First-principles data

compound & space group & system & functional & remark & formation energy [eV per atom] & lab value \\
\hline
dibarium silicate (Ba$_2$SiO$_4$) & Fddd & - & HSE & - & -3.02 & Ba2SiO4 (Pnma): formation enthalpy -2297 kJ/mol (298 K, calorimetry) \\
intermetallic TiMoCu & P4/nmm & - & PET-MAD-S 1.6 (machine-learned potential) & - & -0.17 & - \\
Ge$_3$C & R3m & - & HSE & doubtful: it includes the strain energy of another functional's geometry & 0.60 & - \\
TiWSSe3 & P3m1 & - & GGA-PBEsol & doubtful: it includes the strain energy of another functional's geometry & -0.85 & - \\
Na$_2$In$_2$SiGe$_3$O$_{12}$ & P1 & - & SevenNet-0 (machine-learned potential) & - & -1.92 & - \\
Hg$_5$S$_3$Te$_2$ & Imm2 & - & PET-OMat-S (machine-learned potential) & - & -0.12 & - \\
intermetallic YSc$_2$Pt$_6$Pd$_3$ & C2/m & - & GGA-PBEsol & - & -0.98 & - \\
La2PdIrIn4 & Amm2 & - & PET-OMAD-S (machine-learned potential) & - & -0.67 & - \\
Ce$_2$N$_2$S & P$\bar{3}$m1 & - & r2SCAN+D3(BJ)-ATM+SOC & doubtful: it includes the strain energy of another functional's geometry & -2.01 & - \\
Pb$_4$SeS$_2$Te & Pmmm & - & HSE & - & -0.50 & - \\
YLu$_3$Sb$_2$Se$_2$ & Cm & - & SevenNet-0 (machine-learned potential) & - & -1.41 & - \\
ZnHOF & R3m & started as Cm & HSE & doubtful: it includes the strain energy of another functional's geometry & -1.75 & - \\
K2CdGeCl6 & R3 & - & MS-B86bl & - & -1.29 & - \\
HfSc3Pd2Au6 & I4mm & - & GGA-PBEsol & - & -0.82 & - \\
rubidium zinc oxide Rb$_2$ZnO$_2$ & Ibam & - & DFT-LDA & - & -1.47 & - \\
Ti3Si & Pm-3n & - & r²SCAN & - & -0.46 & - \\
intermetallic BaIrNiAg & R3m & - & r²SCAN & - & 0.02 & - \\
Hf$_2$Zr$_2$VMoNi$_2$ & I4mm & - & PET-OMat-S (machine-learned potential) & - & -0.20 & - \\
RuPd3 & Pm-3m & - & DFT-LDA & - & 0.20 & - \\
SrYZn & I4/mmm & - & r2SCAN+SOC & - & -0.13 & - \\
BaAs$_2$Bi & C2/m & - & GGA-PBEsol & - & -0.52 & - \\
cerium aluminum nitride Ce$_3$AlN & Pm$\bar{3}$m & - & HSE & doubtful & -1.31 & - \\
HfZr$_2$SiO$_8$ & I$\bar{4}$2m & - & GGA-PBEsol & - & -3.34 & - \\
CaMg7Se8 & F-43m & - & PBEsol+D3(BJ) & - & -1.25 & - \\
GaAl$_3$Sb$_3$As & Pmm2 & - & PET-MAD-S 1.6 (machine-learned potential) & - & -0.30 & - \\
β-RbCuC$_2$ & - & - & DFT-LDA & - & 0.45 & - \\
Pd2Ga2Ge & P-3m1 & - & vdW-DF3-opt2 & - & -0.37 & - \\
Sc$_4$SbTe$_4$ & C2/m & - & PET-MAD-S 1.6 (machine-learned potential) & - & -1.39 & - \\
intermetallic TiIrPdCu & F$\bar{4}$3m & - & rMS-RPBEl & - & -0.51 & - \\
gallium aluminum nitride Ga$_4$AlN$_5$ & I$\bar{4}$m2 & - & GGA-PBEsol & - & -0.75 & - \\
intermetallic ScZrAl$_4$ & F$\bar{4}$3m & - & GGA-PBEsol & - & -0.52 & - \\
BaPt2Ni & R-3m & - & r²SCAN & - & -0.51 & - \\